[r2SCAN] B5N3Sb2 in Imm2: density of states within about 0.2 eV of the Fermi level = 0.140 states/eV per atom
[rMS-RPBEl] Zn3Al in P6_3/mmc: density of states within about 0.2 eV of the Fermi level = 0.288 states/eV per atom
[HSE12] ZnV2Te4 in C2/m: density of states within about 0.2 eV of the Fermi level = 0.098 states/eV per atom, spin polarisation near the Fermi level = 53.03 %, largest spin moment on one atom = 2.285 μB
[r2SCAN] FeCuN in P4/nmm: density of states within about 0.2 eV of the Fermi level = 0.449 states/eV per atom, spin polarisation near the Fermi level = -4.89 %, largest spin moment on one atom = 3.184 μB
[LDA] A15 Ta3Sn, under uniaxial strain of -1% in the [111] direction: density of states within about 0.2 eV of the Fermi level = 1.094 states/eV per atom
[HSE06] HfPd in Cmcm: density of states within about 0.2 eV of the Fermi level = 0.465 states/eV per atom, mean Fermi velocity = 3.850 10⁵ m/s
[AM05] V2Al in Cmcm, +1% biaxial strain in the (010) plane: density of states within about 0.2 eV of the Fermi level = 0.936 states/eV per atom
[r2SCAN] bcc Mo, uniaxial strain ∥ [110]: +1%, transverse dimensions constant: density of states within about 0.2 eV of the Fermi level = 0.571 states/eV per atom, mean Fermi velocity = 8.333 10⁵ m/s, Drude plasma energy (mean over directions) = 8.551 eV, resistivity times mean free path, ρλ (mean over directions) = 6.369 10⁻¹⁶ Ω m², energy relative to the unstrained cell = 2.222 meV/atom, uniaxial stress, positive in tension = 4.283 GPa; vs measured: Mo (Im-3m): product of resistivity and mean free path = 7.7 10⁻¹⁶ Ω m² (film, 295 K, by Fuchs' model, Fuchs-Sondheimer fit of resistivity against thickness); unstrained Mo (Im-3m): plasma energy = 7.2 eV (295 K, Drude fit)
[r2SCAN] VFeSb in P6_3/mmc, uniaxial strain ∥ [1-100]: +3%, transverse dimensions constant (remark: doubtful: the cells may be in different spin or electronic states, so their differences needn't come from the stated change): density of states within about 0.2 eV of the Fermi level = 0.777 states/eV per atom, spin polarisation near the Fermi level = 24.71 %, largest spin moment on one atom = 2.302 μB
[LDA] AgF in P63/mmc, +1.2% biaxial strain in the (0001) plane (remark: doubtful: it relaxed to a cell whose proportions differ from the given one's by over 8%): density of states within about 0.2 eV of the Fermi level = 0.321 states/eV per atom, mean Fermi velocity = 1.478 10⁵ m/s, energy relative to the unstrained cell = 0.622 meV/atom, mean in-plane stress, positive in tension = 0.981 GPa
[SCAN+rVV10] Cd3Zr in P4/mmm: density of states within about 0.2 eV of the Fermi level = 0.415 states/eV per atom, mean Fermi velocity = 7.215 10⁵ m/s
[r2SCAN] CaPtNiSi2 in I-4m2: density of states within about 0.2 eV of the Fermi level = 0.541 states/eV per atom
[PBEsol] CaMgPtGe2 in I-4m2: density of states within about 0.2 eV of the Fermi level = 0.304 states/eV per atom, shear modulus (Hill average) = 44.92 GPa, Young's modulus (Hill average) = 114.6 GPa, elastic constant C11 = 131.0 GPa, elastic constant C12 = 47.49 GPa, elastic constant C13 = 61.37 GPa
[HSE06] Sc2Co3Ga in R-3m, pressure: 5 GPa: density of states within about 0.2 eV of the Fermi level = 0.448 states/eV per atom
[PBEsol] ordered Zr0.25Ti0.75Si in Cm, uniaxial strain ∥ [100]: +2%, transverse dimensions constant: density of states within about 0.2 eV of the Fermi level = 0.380 states/eV per atom, energy relative to the unstrained cell = 4.090 meV/atom, uniaxial stress, positive in tension = 4.231 GPa
[r2SCAN] MgPd2As in Fm-3m, on the lattice of MgPd2Sb: density of states within about 0.2 eV of the Fermi level = 0.408 states/eV per atom, mean Fermi velocity = 5.540 10⁵ m/s